Computed values

Within r2SCAN+rVV10, Y₅ZnBi₂ (Pnma, No. 62) is found to have a shortest Y–Zn bond length of 2.87 Å and a shortest Y–Bi bond length of 3.17 Å.
Zr₃RhPt₂ZnIn₂ (Amm2, No. 38) was studied in r²SCAN, where its mean imaginary part of the interband dielectric function from 800 to 2500 nm equals 27.
Within r²SCAN, Y₂Ru (P6̄2m, No. 189) is found to have an ε_2 at 3 eV excluding the intraband (Drude) term of 18 and an ε_2 at 5 eV excluding the intraband (Drude) term of 4.9.
Within r²SCAN, Tm₁₀Mn₁₃C₁₈ (I4̄3m, No. 217) is found to have an average volume per atom of 12 Å^3/atom.
Within HSE06, KTl₂Co₂F₇ (C2, No. 5) is found to have a highest Co on-site moment magnitude within atom-centered spheres of 2.63 μ_B.
Ba₃YB₉O₁₈ (P6₃/m, No. 176) was studied in r²SCAN, where its n(Ba 5p) per atom summed over filled states equals 5.9, its band center ε_5p − E_VBM of occupied Ba states equals -9.99 eV, its n(Y 4d) per atom summed over filled states equals 1.1, its band center ε_4d − E_VBM of occupied Y states equals -2.64 eV, its n(B 2p) per atom summed over filled states equals 1.1 and its band center ε_2p − E_VBM of occupied B states equals -4.79 eV.
Within r²SCAN, Sc₃Rh₄As₄ (Immm, No. 71) is found to have a n(As 4p) per atom summed over filled states of 3.7 and an occupied As 4p band centre relative to E_F of -4.55 eV.
Within r2SCAN+rVV10, C₁₂H₁₆O₄ (P1̄, No. 2) is found to have an average volume per atom of 8 Å^3/atom. In the lab, C12H16O4 (P-1) shows a volume of 8.88 Å³/atom (diffraction).